First-principles data

DFT-PBEsol run on Cu₂GaMnSe₄ in I4̄2m finished: electronic DOS in a window of about ±0.2 eV centered on the Fermi energy = 0.320 states/eV per atom, spin polarisation of the electronic states near the Fermi level = 98.13 %, maximum site-projected spin moment = 3.842 Bohr magnetons
optPBE-vdW run on Ni₃Pt₅Si₄ in C2 finished: V/N = 14.8 Å^3/atom
BEEF-vdW run on Ag₃Rh₂ in R3̄m, at p = 4 GPa finished: electronic DOS in a window of about ±0.2 eV centered on the Fermi energy = 1.016 states/eV per atom
DFT-PBEsol run on Mn₃Ni₄Pt₄ in Immm, (001) plane strained biaxially by -2.25% (remark: not the ground state; doubtful: the cells may be in different spin or electronic states, so their differences needn't come from the stated change) finished: net magnetization = 0.84 μB per atom
optPBE-vdW run on La₃RuSn in Pm3̄m finished: electronic DOS in a window of about ±0.2 eV centered on the Fermi energy = 0.599 states/eV per atom, Hill-averaged shear modulus G_H = 25.34 GPa, Hill Young's modulus E_H = 65.40 GPa, c11 = 92.89 GPa, c12 = 31.63 GPa, c44 = 22.32 GPa
HSE06+D3 run on thiourea (CH4N2S) in Pnma, at 1.5 GPa finished: V/N = 9.7 Å^3/atom [observed: CH4N2S (Pnma) at ambient pressure: volume = 11.27 Å³/atom (diffraction)]
DFT-r2SCAN run on C₄OTi₅ in R3̄m finished: bulk modulus K = 248 GPa
DFT-HSE06 run on LiBa4Bi3O12 in Im-3m finished: formation enthalpy = -1.84 eV/atom
rVV10 run on CS₂ in Cmce, (001) plane strained biaxially by -1.6% finished: V/N = 24.5 Å^3/atom
DFT-HSE06 run on Ni₃PdPt₂ in P3m1 finished: V/N = 13.7 Å^3/atom
MS0 run on cubic NbO₃Sr, at p = 5 GPa finished: V/N = 12.9 Å^3/atom [observed: NbO3Sr (Pnma) at ambient pressure: volume = 13.07 Å³/atom (diffraction)]
PET-OMat-S (machine-learned potential) run on AuCMnSc₂ in P4/mmm (remark: not the ground state) finished: formation enthalpy = -0.57 eV/atom